{"compound": "triclinic copper tungstate", "space_group": "P-1, No. 2", "method": "a test of r2SCAN's magnetic order (no splitting calculated)", "mean altermagnetic spin-splitting energy calculated with the HSE06 hybrid functional [eV]": 0.000}
{"compound": "Ca9Ag2Al7", "space_group": "Pmmm, No. 47", "method": "r²SCAN", "V/N [Å³/atom]": 30.6}
{"compound": "BaBe2N2", "space_group": "Pmc21, No. 26", "method": "r2SCAN+rVV10", "crystal density [g/cm³]": 4.37, "energy above the convex hull of competing phases [meV per atom]": 285, "E_coh [eV/atom]": 4.83}
{"compound": "monoclinic Cu2SiS3", "space_group": "Cc", "method": "GGA-PBE", "G [GPa]": 36, "Young's modulus E [GPa]": 95}
{"compound": "Hg3MnTe4", "space_group": "P-43m, No. 215", "method": "r²SCAN", "magnetic moment [μB per atom]": 0.00}
{"compound": "TcCo3P2", "space_group": "Pmn21", "method": "r2SCAN+rVV10", "computed VBM–CBM gap [eV]": 0.00}
{"compound": "LaI3 (lanthanum iodide)", "space_group": "P63/mmc, No. 194", "method": "HSE06+D3", "computed VBM–CBM gap [eV]": 2.40, "experiment": "LaI3 (Cmcm): band gap 3.3 eV"}
{"compound": "KTi4As5", "space_group": "P-6m2, No. 187", "method": "GGA-PBEsol", "V/N [Å³/atom]": 19.1}
{"compound": "Na2FeNS", "space_group": "I212121, No. 24", "method": "r²SCAN", "V/N [Å³/atom]": 16.2}
{"compound": "Sc4B5C3", "space_group": "Pmm2, No. 25", "method": "GGA-PBE", "G [GPa]": 215, "Young's modulus E [GPa]": 484}
{"compound": "SrSnSiO5", "space_group": "C2/c", "method": "r²SCAN", "computed minimum vertical gap between the valence and conduction bands [eV]": 4.16}
{"compound": "TlRh2SbO6", "space_group": "P63/m", "method": "r2SCAN+rVV10", "crystal density [g/cm³]": 6.53, "energy above the convex hull of competing phases [meV per atom]": 30, "E_coh [eV/atom]": 4.54}